r2SCAN gives NbAu7 (Fm-3m) (remark: doubtful: the cells may be in different spin or electronic states, so their differences needn't come from the stated change) a shear modulus (Hill average) of 17.67 GPa, a Young's modulus (Hill average) of 51.14 GPa, an elastic constant C11 of 180.2 GPa, an elastic constant C12 of 150.1 GPa and an elastic constant C44 of 19.71 GPa.
r2SCAN gives Zr2Ag2Tl3Sn (Fmmm) a volume of 21.7 Å³ per atom.
MACE-MPA-0 (machine-learned potential) predicts that MgZr8 (P6/mmm) has a lowest optical phonon at the zone centre (negative if imaginary) of 58.27 cm⁻¹.
LDA predicts that AgCu2SbS4 (I-42m) (remark: doubtful: it includes the strain energy of another functional's geometry) has a formation energy of -0.26 eV per atom.
HSE06+D3(BJ) gives WNb2S4Se2 (P-6m2) (remark: doubtful: it includes the strain energy of another functional's geometry) a formation energy of -1.02 eV per atom.
r2SCAN predicts that Co6ZnGe (P4/mmm) (spin polarization neglected) has a density of states within about 0.2 eV of the Fermi level of 1.662 states/eV per atom and an energy relative to the ferromagnetic start of 472.3 meV per Co atom.
HSE06 predicts that HfSnPt2S8 (C2/m) has a calculated band gap of 1.46 eV.
HSE06 gives Eu2Zn7Al (P-4m2) (uniaxially strained by -1% along [110]) a calculated band gap of 0.00 eV.
r2SCAN predicts that CdHg4SeTe4 (Imm2) has a lattice constant a of 4.616 Å, a lattice constant b of 4.617 Å, a lattice constant c of 32.20 Å, a density of 7.279 g/cm³ and a mean distance to the nearest neighbour of 2.803 Å.
rVV10 predicts that α-oxygen (O) (external pressure of 1.5 GPa) has a net magnetic moment of 1.00 μB per atom.
LDA predicts that Ti3MoRu2 (P4/mmm) has a density of states within about 0.2 eV of the Fermi level of 0.657 states/eV per atom.
MACE-MPA-0 (machine-learned potential) predicts that Zn2GaAl3O8 (Cm) has a shear modulus (Hill average) of 72.12 GPa, a Young's modulus (Hill average) of 191.3 GPa, a Poisson's ratio (Hill average) of 0.326, a longitudinal speed of sound in a polycrystal of 7.702 km/s, a transverse speed of sound in a polycrystal of 3.911 km/s and an elastic Debye temperature of 599.8 K.
r2SCAN gives Sc4SiGe3 (Cm) a bulk modulus of 100 GPa.
SCAN+rVV10 gives VSn2PtS8 (P2/m) a density of states within about 0.4 eV of the Fermi level of 0.276 states/eV per atom, a spin polarisation near the Fermi level of 54.33 % and a largest spin moment on one atom of 1.327 μB.
MACE-MPA-0 (machine-learned potential) gives CaInF6 (Fm-3m) (+1.5% biaxial strain in the (001) plane) an energy relative to the unstrained cell of 1.218 meV/atom and a mean in-plane stress, positive in tension of 0.566 GPa.
PBEsol gives LiAlSe2 (Pmm2) a calculated band gap of 2.18 eV. When LiAlSe2 (Pna21) is measured, the band gap is 3.6 eV (powder, optical band gap).
MS-B86bl predicts that PdNi12Ag3 (P4/mmm) has a net magnetic moment of 0.50 μB per atom.
PET-MAD-S 1.6 (machine-learned potential) predicts that SrMg5Te6 (C2/m) has a volume of 28.2 Å³ per atom.
HSE06 gives Ru4PtNi (Pm) (ordered, space group Pm) a density of states within about 0.4 eV of the Fermi level of 0.801 states/eV per atom.
PBEsol gives Sc2InSbO6 (R3) (on the lattice of Sc2BiSbO6) a bulk modulus of 69 GPa.
DD-PBE0 predicts that Cs2NaTa3O9 (P-3m1) has a calculated band gap of 3.31 eV.
optPBE-vdW gives Ba3SrCu4O8 (Cm) a volume of 16.5 Å³ per atom.
HSE06 gives Nb2Pt2Se5Te3 (P3m1) (remark: doubtful: it includes the strain energy of another functional's geometry) a formation energy of -0.53 eV per atom.
PBEsol gives 2H-YCuO2 (under biaxial strain of -1.2% in the (10-10) plane) a mean electron effective mass of 0.71 electron masses.
LAK predicts that Y3MnO (P4/mbm) has a density of states within about 0.2 eV of the Fermi level of 0.610 states/eV per atom, a spin polarisation near the Fermi level of -19.86 % and a largest spin moment on one atom of 4.212 μB.
r²SCAN+D4+SOC gives CSe2 (Pnma) (remark: doubtful: it includes the strain energy of another functional's geometry) a formation energy of 0.67 eV per atom.
r²SCAN+D3(BJ) gives Nb2GeSe2 (R-3m) (uniaxially strained by -1.2% along [1-100]) a density of states within about 0.2 eV of the Fermi level of 0.487 states/eV per atom, an energy relative to the unstrained cell of 0.882 meV/atom and a uniaxial stress, positive in tension of -1.218 GPa.
HSE06 predicts that Eu2MnH6 (P-3m1) (cell parameters taken from Eu2MgH6) has a largest spin moment on one atom of 6.827 μB.
HSE06 gives Ga2Al3BAs6 (Cm) (under biaxial strain of -1.2% in the (010) plane) a calculated band gap of 1.27 eV.
r2SCAN predicts that Ti8AgAuAl6 (I4/mmm) has a volume of 16.2 Å³ per atom.
TASK gives Ga4Al3Sb4As3 (Imm2) a hole mass (harmonic mean over directions) of 0.183 m_e.
PBEsol predicts that Cs3SbO4 (Imm2) has a volume of 25.9 Å³ per atom.